Simulation summary

Formula; Symmetry; Case; measured; Functional; Remark; Result
NaNi4O8 (sodium nickel oxide); No. 12; -; -; DFT-r2SCAN; -; "site magnetic moment (max.) 0.31 μ_B; volume magnetization μ0M 0.09 T; magnitude of the spin polarization at the Fermi level 100 %; lowest energy among non-FM spin configurations, referenced to FM 4 meV per magnetic atom"
Tb2FeNiC2 (terbium iron nickel carbide); No. 136; -; -; DFT-r2SCAN; -; E_f -0.40 eV/atom
Bi2CoSnO6 (bismuth cobalt tin oxide); No. 2; -; -; r2SCAN+U+rVV10; -; magnetic moment 0.00 μB per atom
Sc3Ag6LaKSbO12; No. 149; (10-10)-oriented surface; -; DFT-r2SCAN; may be polar; E_surf 0.96 J/m2
Ni2CuC2; P-3m1; -; -; DFT-r2SCAN; -; average volume per atom 9.6 Å³ per atom
BiCuNi2O6 (bismuth copper nickel oxide); No. 146; -; -; r2SCAN+U+rVV10; -; mass per unit volume 7.56 g/cm^3
Ni3InP5 (nickel indium phosphide); No. 19; -; -; r2SCAN+rVV10; -; E_f -0.29 eV/atom
Nd2Tb4O10; No. 10; -; -; r2SCAN+rVV10; -; "mass per unit volume 8.07 g/cm^3; energy relative to competing phases 30 meV atom⁻¹"
Cu2Ga5O2N; Cc; -; -; DFT-r2SCAN; -; E_f -0.81 eV/atom
CaSO4; No. 88; -; CaSO4 (Cmcm): volume = 12.73 Å³/atom (diffraction); DFT-r2SCAN; -; average volume per atom 11.4 Å³ per atom
Re3Se4Cl; P-1; -; optical gap = 1.48 eV (photoluminescence); DFT-HSE06; -; calculated band gap Eg 1.71 eV
BaAg3GaSe4 (barium silver gallium selenide); No. 12; -; -; DFT-r2SCAN; -; calculated lowest direct bandgap 0.52 eV